Simulation summary

Calculations on coesite (SiO2) (biaxial ε_∥ = -0.8%, (010) plane) with r2SCAN yield a directional harmonic mean hole mass ⟨1/m_h*⟩⁻¹ of 3.400 m0, an energy difference ΔE with respect to the unstrained lattice of 1.421 meV per atom and a direction-averaged in-plane stress σ_ip (positive for tension) of -2.024 GPa.

With BLYP, we obtain for a nanosheet of AlOCl an electron affinity of 1.7 eV.

Calculations on Bi2S2Se [R-3m] with PET-OMAD-S+D3(BJ) (machine-learned potential) yield an elastic modulus C44 of 33.77 GPa and a VRH Poisson's ratio of 0.283.

With PBEsol, we obtain for Mg2CdZnO4 [P3m1] (+1.2% biaxial strain in the (0001) plane) (remark: without LO-TO splitting) a highest phonon wavenumber at q = 0 (without LO–TO splitting) of 598 cm^-1.

With r2SCAN, we obtain for Hf2InSi2 [Immm] a theoretical energy gap of 0.0 eV.

With r2SCAN, we obtain for Cr3Ir [Pm-3n] (at 15 GPa) an a of 4.537 angstrom, a theoretical density of 12.38 g/cm3, a nearest-neighbor distance averaged over all atoms of 2.336 angstrom, a smallest first-neighbour distance of iridium of 2.536 angstrom, a longest Ir bond length in the first coordination shell of 2.536 angstrom and a (V − V_0)/V_0 of -4.360 %. When Cr3Ir (A15, Pm-3n) at ambient pressure is measured, a = 4.668 Å.

Calculations on Mg2HfTiN4 [P-1] (P-1 atomic arrangement) with PET-OMAD-S (machine-learned potential) yield a volume per atom of 10 Å³ per atom.

With r2SCAN, we obtain for CoCu7 [P-6m2] a ΔE_f of 0.3 eV per atom.

With MS-PBEl, we obtain for LaNiNb2O7F [P4/mmm] (remark: doubtful: it includes the strain energy of another functional's geometry) a ΔE_f of -2.5 eV per atom.

Calculations on fergusonite LuNbO4 with HSE12s+SOC yield a theoretical min. direct gap of 5.748 eV and a directional harmonic mean hole mass ⟨1/m_h*⟩⁻¹ of 1.683 m0.

Calculations on SrMoS4 [I41/amd] with M06-SX yield a theoretical min. direct gap of 2.136 eV.

With r2SCAN+D3(BJ), we obtain for C18H12CuS12 [P-1] a volume per atom of 12 Å³ per atom. When it is measured, the volume is 12.90 Å³/atom (293 K, diffraction).

Calculations on LaPt4In [Cmmm] with WC (remark: doubtful: it includes the strain energy of another functional's geometry) yield a ΔE_f of -0.8 eV per atom.

With PBEsol, we obtain for HfGeO4 [Cmmm] (-3.6% biaxial (100) strain at constant perpendicular cell length) a photon energy at which the absorption coefficient reaches 10 μm⁻¹ of 5.136 eV, a spectral reflectance at 589 nm of 13.69 %, an index of refraction at 589 nm of 2.175, an extinction coefficient k at 589 nm of 0.003, an index of refraction at 193 nm of 2.702 and an extinction coefficient k at 193 nm of 0.817.

With HSE06, we obtain for Al5AgSeS7 [R3m] a theoretical density of 3.442 g/cm3, a nearest-neighbor distance averaged over all atoms of 2.349 angstrom, an a of 7.190 angstrom, a lattice parameter c of 17.65 angstrom and a mean radius of the first coordination shell around the aluminum site of 2.432 angstrom.

Calculations on C6H6IP [P21/m] (-2.4% uniaxial deformation along [010], cell otherwise fixed) with r2SCAN+D3(BJ) yield a m_e* of 1.25 m0.

With r2SCAN+rVV10, we obtain for HfSn3S6Se2 [P3m1] a volume per atom of 24 Å³ per atom.

Calculations on In7Sn2 [P-31m] with r2SCAN-L (remark: doubtful: it includes the strain energy of another functional's geometry) yield a ΔE_f of 0.1 eV per atom.

With PET-OMat-S (machine-learned potential), we obtain for a sheet of YTeCl a mean 2D Young's modulus of 31.89 N/m.

With r2SCAN, we obtain for CsBi4Te6 [C2/m] a volume per atom of 38 Å³ per atom. Experimentally, it has a volume of 36.49 Å³/atom (293 K, diffraction).

Calculations on AgSbTe2 [Cmmm] with PBEsol yield a DOS near E_F (about ±0.2 eV) of 0.410 states/eV per atom.

Calculations on K2TaAlO6 [Fm-3m] (-4.5% [001] uniaxial strain) with r2SCAN yield a theoretical energy gap of 0.0 eV.

Calculations on LiInPb2O6 [P-31m] with MACE-MPA-0 (machine-learned potential) yield an elastic modulus C44 of 42.99 GPa, a VRH Poisson's ratio of 0.306, a polycrystalline longitudinal sound velocity of 4.906 km/s, a polycrystalline transverse sound velocity of 2.595 km/s and a Debye temperature (elastic) of 362.5 K.

Calculations on HfIr [P4/mmm] (on the lattice of NbIr) with PBEsol yield a bulk modulus of 312 GPa.

Calculations on Mo3Ag [Pm-3n] with WC yield a DOS near E_F (about ±0.2 eV) of 0.803 states/eV per atom.

With HISS+SOC, we obtain for Ti3TaTl2C2 [P3m1] a DOS near E_F (about ±0.2 eV) of 0.235 states/eV per atom.

With DD-RSH-CAM, we obtain for SeO2Cl2 [Fdd2] (at 2 GPa) a theoretical energy gap of 5.7 eV.

With PET-OMat-S (machine-learned potential), we obtain for Ba4SbAsBr2 [I-4m2] (remark: without LO-TO splitting) a highest phonon wavenumber at q = 0 (without LO–TO splitting) of 136 cm^-1.

With HSE06, we obtain for Li4CdN2 [C2/m] (biaxial ε_∥ = +1.2%, (0001) plane) (remark: doubtful) a m_e* of 0.56 m0.

With HSE06, we obtain for Zr4BN3 [Pm-3m] a volume per atom of 12 Å³ per atom.

With DD-r2SCANH, we obtain for SrBi2SnO6 [R3] (biaxial ε_∥ = -2.4%, (10-10) plane) a theoretical min. direct gap of 5.303 eV.

Calculations on BeAs2 [C2/c] (at 8 GPa) with HSE06 (remark: doubtful) yield a m_e* of 0.36 m0.